Calculations on Al2PAs (P3m1) with r²SCAN yield a lowest optical phonon at the zone centre (negative if imaginary) of 52.57 cm⁻¹, a mean electronic relative permittivity of 7.762, a long-wavelength refractive index (mean over directions) of 2.786 and a birefringence (extraordinary less ordinary index) of 0.000.
Calculations on Ga3AlSb4 (Cc) with PBE+D3(BJ) yield an energy relative to the Cm order with 42% unlike pairs of -0.005 meV/atom.
Calculations on Nb2O6Pb (R3) (+1% biaxial strain in (0001), no Poisson relaxation) with PBEsol yield a hole mass (harmonic mean over directions) of 2.480 m_e.
Calculations on MgHg4S5 (I-4) (-3% uniaxial strain along [110]) with PET-MAD-S 1.6+D3(BJ) (machine-learned potential) yield an energy relative to the unstrained cell of 1.978 meV/atom and a uniaxial stress, positive in tension of -0.773 GPa.
With MACE-MPA-0 (machine-learned potential), we obtain for Co2Cu (P4/mmm) (remark: without LO-TO splitting) a highest zone-center phonon frequency of 311 cm-1.
Calculations on CoCuGeSi (Pmc2_1) (+2.4% [010] uniaxial strain) with PBEsol yield a volume of 13 Å³/atom.
Calculations on FeLiO4Ti (C2) with r²SCAN (remark: doubtful: it includes the strain energy of another functional's geometry) yield a formation energy of -2.5 eV/atom.
With PBE, we obtain for CaO4Rh2 (Fd-3m) (+4.5% [111] uniaxial strain) a uniaxial stress, positive in tension of 7.011 GPa.
With PBE0@PBE, we obtain for vacancy-ordered double perovskite Cs2SnCl6 (Fm-3m) (+2% biaxial strain in the (001) plane, other dimensions held) a calculated band gap of 4.8 eV. Experiment gives unstrained Cs2SnCl6 (Fm-3m) an optical gap of 4.89 eV (powder, diffuse reflectance).
Calculations on Te (Pm-3m) with PBEsol yield a volume of 31 Å³/atom. In experiments on Te (P3121), the volume is 33.94 Å³/atom (diffraction).
Calculations on ordered InTe0.25Se0.25S0.5 (P3m1) with PET-OMat-S+D3(BJ) (machine-learned potential) yield an elastic constant C44 of 10.67 GPa and a Poisson's ratio (Hill average) of 0.277.
Calculations on ordered BiTe0.25Se0.75 (R-3m) (under biaxial strain of +2% in the (0001) plane) with PBEsol yield a strain normal to the (0001) plane of -3.280 %.
Calculations on SiC (P3m1) with PET-OMat-S (machine-learned potential) yield a formation energy of -0.3 eV/atom. In experiments on SiC (phase not stated), the formation enthalpy is -65 kJ/mol (298 K).
With PBE, we obtain for ScCr4P2 (P42/mnm) a formation energy of -0.6 eV/atom.
Calculations on vacancy-ordered double perovskite Cs2I6Sn with PBE (remark: doubtful: the gap is so narrow that the bands may be inverted) yield a hole mass (harmonic mean over directions) of 0.907 m_e.
Calculations on hexagonal MoP with WC yield a density of states within about 0.2 eV of the Fermi level of 0.406 states/eV per atom and a mean Fermi velocity of 6.013 10⁵ m/s.